Simulation summary

According to DFT-HSE06, CuCdInS3 (space group Cm) has a lowest zone-center optical phonon frequency (negative if imaginary) of 57.87 cm-1.

According to DFT-HSE06, tetragonal Ir₃Zn (space group No. 139) has a calculated band-gap energy of 0.00 eV.

At the DFT-r2SCAN level, trigonal TiNb₂Ir₉ (space group No. 164) shows a calculated band-gap energy of 0.00 eV.

At the DFT-PBEsol level, trigonal Zr₂CN₄ (space group No. 164) shows an ε_s of 18.7.

According to r2SCAN+D3(BJ), hexagonal ScSeCl (space group No. 186) has a unit-cell edge length a of 3.774 Å, a lattice parameter c of 12.05 Å, a mass density of 3.561 g/cm³, an average nearest-neighbour interatomic distance of 2.615 Å and an average nearest-neighbor distance around Sc (CN = 6) of 2.625 Å.

According to r2SCAN+SOC, cubic Ta₃In (space group No. 223) (at 6 GPa) has a near-Fermi-level density of states (DOS, window half-width ≈ 0.2 eV) of 1.372 states/eV per atom.

At the PBEsol0 level, rock-salt CaO (-2% biaxial strain in the (110) plane) shows a calculated minimum direct energy gap of 6.272 eV, a strain energy of 9.414 meV/atom and an average in-plane stress (tensile positive) of -5.591 GPa. In experiments on unstrained CaO (Fm-3m), the smallest direct gap is 7.08 eV (assigned to Γ though others put the least direct gap at X, at an unstated temperature).

According to DFT-r2SCAN, Mg2V2O7 (space group C2/m) (-0.5% biaxial strain in the (100) plane) has a unit-cell edge length a of 6.415 Å, a b lattice parameter of 8.567 Å, a lattice parameter c of 4.916 Å, a mass density of 3.304 g/cm³, an average nearest-neighbour interatomic distance of 1.771 Å and a minimum distance from Mg to its nearest neighbors of 2.052 Å. Measurements on unstrained Mg2V2O7 (triclinic, P-1) find a density of 3.26 g/cm³ (calculated from X-ray cell).